berndtite (SnS2) (P-3m1), +0.8% (0001) biaxial strain
functional: LDA
computed Eg (direct): 1.260 eV
observed: unstrained SnS2 (CdI2 type, P-3m1): smallest direct gap = 2.88 eV (single crystal, forbidden direct transitions, optical absorption)

zinc-blende GeC (F-43m), -1% biaxial strain in the (001) plane
functional: PBE
energy relative to the unstrained structure: 2.744 meV/atom
average of the two in-plane principal stresses (tension taken as positive): -3.581 GPa

orthorhombic Pb2 S4 Sn1 (Ama2)
functional: PBE
density: 5.680 g cm⁻³
nearest-neighbor distance averaged over all atoms: 2.568 Å
unit-cell edge length a: 9.931 Å
unit-cell parameter b: 10.46 Å
cell length c: 7.447 Å
first-shell ⟨d⟩ at the Pb site: 3.010 Å

monoclinic Ge1 Si1 Ti1 V1 (Pm)
functional: PET-MAD-S 1.6 (machine-learned potential)
bulk modulus B0: 132 GPa

Mo1 Nb1 S4, 2D sheet, uniaxial strain of +3% in the sheet plane, transverse to the shortest primitive vector, no Poisson relaxation
functional: GFN1-xTB (tight binding)
computed E_gap: 0.00 eV

tetragonal Cs1 P2 Ti2 (I4/mmm), at the lattice parameters of CsMn2P2
functional: SCAN
DOS within ~0.2 eV of EF: 0.723 states/eV per atom

monoclinic Si5 Sn1 (P21/m), -2% (001) biaxial strain
functional: r2SCAN+rVV10
remark: doubtful: the gap is so narrow that the bands may be crossed or inverted
computed E_gap: 0.02 eV

Sr2LaMn3O7 (Pmmm)
functional: r2SCAN
maximum local spin moment: 4.120 μ_B

hexagonal Bi1 Nb1 Te4 (P-6m2)
functional: SCAN
DOS within ~0.2 eV of EF: 0.835 states/eV per atom

Fe (Fm-3m)
functional: LDA
remark: doubtful
single-crystal elastic constant C44: 282.2 GPa
polycrystalline Poisson's ratio ν (Hill average): 0.259
isotropic aggregate VP: 8.031 km s⁻¹
aggregate shear-wave velocity VS: 4.581 km s⁻¹
Debye characteristic temperature from elastic data: 711.9 K
observed: Fe (Im-3m): longitudinal speed of sound = 5.96 km/s (bulk (plate) velocity); Fe (phase not stated): transverse speed of sound = 3240 m/s (Armco iron (commercially pure)), Debye temperature = 470 K (low-temperature limit, approximate); Fe (α, Im-3m): Poisson's ratio = 0.28 (293 K)

trigonal C3 Ge1 Si3 Sn1 (P3m1)
functional: PBE+D3(BJ)
computed E_gap: 0.00 eV

Ta2GeSn (P3m1)
functional: r2SCAN
DOS within ~0.2 eV of EF: 0.424 states/eV per atom
⟨vF⟩: 5.310 10⁵ m/s

L12 TiAl3 (Pm-3m)
functional: r2SCAN
bulk modulus B0: 116 GPa
observed: TiAl3 (tI8, I4/mmm): bulk modulus = 105.6 GPa (polycrystal, average of single-crystal constants)

monoclinic Bi2 Ni3 Sn2 (C2/m), +4.5% (001) biaxial strain
functional: WC
remark: doubtful: this method may have relaxed the cell to another structure than the given one
mean atomic volume: 20.8 Å³/atom

monoclinic Hf1 Te8 Ti2 Zr1 (P2/m)
functional: PBE+D3(BJ)
heat of formation: -0.77 eV/atom

orthorhombic Nb1 P2 Ta1 (Imm2), +1.5% (001) biaxial strain
functional: SevenNet-l3i5 (machine-learned potential)
energy relative to the unstrained structure: 8.224 meV/atom
average of the two in-plane principal stresses (tension taken as positive): 5.433 GPa

L10 NiFe
functional: PBE
DOS within ~0.2 eV of EF: 0.632 states/eV per atom
⟨vF⟩: 4.603 10⁵ m/s
electron spin polarization in an energy window around EF: -45.12 %
maximum local spin moment: 2.649 μ_B
observed: Fe0.5Ni0.5 (alloy, Fm-3m): ordered moment = 2.6 μB (for Fe, neutron diffraction and magnetometry)

monoclinic Co4 Dy11 Ge5 Sn1 (Cm)
functional: PBE
heat of formation: -0.65 eV/atom

Ge3SnS2Te2 (P4/mmm), at 2 GPa
functional: PBEsol
computed E_gap: 0.00 eV

Mn3GaN (Pm-3m), spins ferromagnetic
functional: PBEsol
DOS within ~0.4 eV of EF: 0.768 states/eV per atom
electron spin polarization in an energy window around EF: -16.45 %
maximum local spin moment: 0.986 μ_B
observed: Mn3GaN (cubic, Pm-3m): ordered moment = 2.34 μB (for Mn, 4.2 K)

trigonal Ga2 N1 P1 (P3m1), +3% (0001) biaxial strain, out-of-plane dimension fixed
functional: PBE
density of states at the Fermi level: 0.092 states/eV per atom
energy relative to the unstrained structure: 19.53 meV/atom
average of the two in-plane principal stresses (tension taken as positive): 6.112 GPa

triclinic S1 Se1 Si1 (P1)
functional: PBEsol
mean atomic volume: 23.6 Å³/atom

YPtSb (F-43m)
functional: revTPSS
mean atomic volume: 23.4 Å³/atom
observed: volume = 23.05 Å³/atom (diffraction)

Na2MnF4 (I4/mmm)
functional: PBEsol
density: 2.941 g cm⁻³
nearest-neighbor distance averaged over all atoms: 2.083 Å
unit-cell edge length a: 4.111 Å
cell length c: 11.82 Å
average Na-site bond length (9 nearest neighbors): 2.727 Å